cubic CoFe (Pm-3m, #221), Be substituting for Fe (Be_Fe), 1 out of 16 by DFT (PBEsol) → density of electronic states g(E) within roughly 0.4 eV on either side of the Fermi level 0.810 states/eV per atom, spin polarization P close to the Fermi level -59.79 %, net μ_spin per cell 67.11 μB, highest spin magnetic moment among all atomic sites 2.702 μB
monoclinic Ag2HgSnSeSTe2 (Cm, #8) by vdW-DF-cx → calculated E_gap 0.00 eV
rhombohedral InSbGeTe4 (R3m, #160), isolated sheet, 1-layer by r2SCAN+rVV10 → average distance from each atom to its closest neighbor 2.944 angstrom, thickness between the outermost atoms 10.57 angstrom, unit-cell parameter a 4.244 angstrom
tetragonal NaAuC2(110) surface (P4/mmm, #123), 13.1 Å thick film by hybrid DFT (HSE06) → calculated E_gap 2.34 eV
rhombohedral As3Se2 (R-3m, #166), Pb substituting for As (Pb_As) (3-fold site), 1 out of 21 by rMS-RPBEl (remark: doubtful: it includes the strain energy of another functional's geometry) → substitution energy -0.59 eV
tetragonal Sc4CSb2 (I4/mmm, #139) by DFT (PBEsol) → density of electronic states g(E) within roughly 0.4 eV on either side of the Fermi level 0.735 states/eV per atom
tetragonal ordered In0.5Al0.5S (I4/mcm, #140) by DFT (LDA) → density of electronic states g(E) within roughly 0.2 eV on either side of the Fermi level 0.054 states/eV per atom
hexagonal ZrRhAs(10-10) surface (P-62m, #189), 5.7 Å thick film by HSEsol → calculated E_gap 0.00 eV
hexagonal TiCu2Al(10-10) surface (P63/mmc, #194), 3.5 Å thick film by DFT (r2SCAN) → WF 3.80 eV
HfPt3Pd4 (Immm), (010) surface, 6.0 Å film by TM (remark: doubtful: it includes the strain energy of another functional's geometry) → specific surface energy 2.43 J/m²
Ag2PdF4, thin (010)-oriented layer, ~9 Å thick, indexed on the ordered crystal's axes by r2SCAN-L → ionisation energy 5.97 eV
baddeleyite (ZrO2), (110) surface plane, 10.9 Å thick film by hybrid DFT (HSE06) → calculated E_gap 5.30 eV [lab value: bulk ZrO2 (P21/c): band gap = 5.5 eV]